First-principles data

Crystal & Space group & System & Functional & Remark & Atomic volume [Å³ per atom] & expt. \\
\hline
Ba2HfRuO6 & Fm-3m & - & PBEsol & - & 13.3 & - \\
tetragonal silver indium diselenide & - & - & PET-MAD-S 1.6 (machine-learned potential) & - & 28.0 & volume 27.27 Å³/atom (diffraction) \\
Pd2LiBi & Fm-3m & - & PET-OMAD-S (machine-learned potential) & - & 16.8 & - \\
Ge2Si & Cmcm & - & PET-OMAD-S (machine-learned potential) & - & 21.7 & - \\
H2CdTiO4 & Pm & - & LDA & - & 9.1 & - \\
SrSnBi2 & I4/mmm & -0.8% uniaxial strain along [110] & PBEsol & - & 30.1 & - \\
gallium(III) nitride (GaN) & P63/mmc & - & MS2 & - & 9.6 & GaN (P63mc): volume 11.52 Å³/atom (diffraction) \\
SrCaTiMnO6 & Pmmm & -0.75% biaxial strain in the (001) plane & PBEsol & - & 10.9 & - \\
Ti2SiPb & P-6m2 & under biaxial strain of -1% in the (0001) plane & PET-OMat-S (machine-learned potential) & - & 19.8 & - \\
SnZnS2 & P4mm & - & rev-vdW-DF2 & - & 22.4 & - \\
ordered PtGe0.5Si0.5 & P21/c & - & PBE & - & 16.1 & - \\
double perovskite LiLa2RuO6 & - & uniaxial [010] strain of -1.5% & PBE & not the ground state & 12.6 & unstrained LiLa2RuO6 (P21/c): volume 12.20 Å³/atom (diffraction) \\
ordered Ga0.8Al0.2P & I-4 & - & PET-OMat-S (machine-learned potential) & - & 20.9 & - \\
Ta5W2C7 & R-3m & 10 GPa & PBE & - & 10.7 & - \\
ordered CdS0.625Se0.375 & Pm & uniaxial [001] strain of +1% & Stillinger-Weber (force field) & - & 26.0 & - \\
SrCdAsI & Pmm2 & - & PBE+D3(BJ) & - & 41.0 & - \\
TaVS5 & Pm & 5 GPa & r²SCAN & - & 19.4 & - \\
ordered InP0.5As0.25Sb0.25 & P-4m2 & under biaxial strain of +0.75% in the (001) plane & PBEsol & - & 28.5 & - \\
simple cubic antimony & - & - & PET-MAD-S 1.6 (machine-learned potential) & - & 29.3 & volume 31.55 Å³/atom (diffraction) \\
Zn3Ge3As4F4 & Imm2 & - & SevenNet-l3i5 (machine-learned potential) & doubtful: it relaxed to a cell whose proportions differ from the given one's by over 8% & 20.5 & - \\
α-aluminum & - & 8 GPa & r²SCAN & - & 14.8 & Al (Fm-3m) at ambient pressure: volume 16.41 Å³/atom (diffraction) \\
NaBe2Ge2 & P4/nmm & - & PBE & - & 15.7 & - \\
VNbO4 & Cmmm & - & MACE-MPA-0 (machine-learned potential) & - & 11.6 & - \\
4H-silicon carbide & - & uniaxial [1-100] strain of +0.8% & PW91 & - & 10.6 & unstrained SiC (R3m): volume 10.36 Å³/atom (diffraction) \\
ordered Sc0.5In0.5N & R-3m & uniaxial [0001] strain of -1.5% & PET-MAD-S 1.6 (machine-learned potential) & - & 11.8 & - \\
FeO & P42/mmc & - & MACE-MPA-0 (machine-learned potential) & not the ground state & 13.3 & FeO (R-3m): volume 10.07 Å³/atom (8 K, diffraction) \\
BN & P-6m2 & +0.5% uniaxial strain along [11-20] & GFN1-xTB (tight binding) & - & 9.3 & unstrained BN (F-43m): volume 5.91 Å³/atom (diffraction) \\
Ge2Sc2Te5 & P-3m1 & - & rev-vdW-DF2 & - & 28.5 & - \\
Tl2As2SnS6 & P-3 & +1.5% uniaxial strain along [0001] & PBE & - & 27.3 & unstrained Tl2As2SnS6 (P-3): volume 25.17 Å³/atom (diffraction) \\
LiTaO3 & Cmcm & - & PET-MAD-S 1.6 (machine-learned potential) & - & 13.8 & LiTaO3 (R3c): volume 10.56 Å³/atom (diffraction) \\
MoReTe4 & P-6m2 & at 2 GPa & rev-vdW-DF2 & - & 24.4 & - \\
ordered Cd0.5Mg0.5S0.5Se0.5 & P3m1 & 4 GPa & PBEsol & - & 23.7 & - \\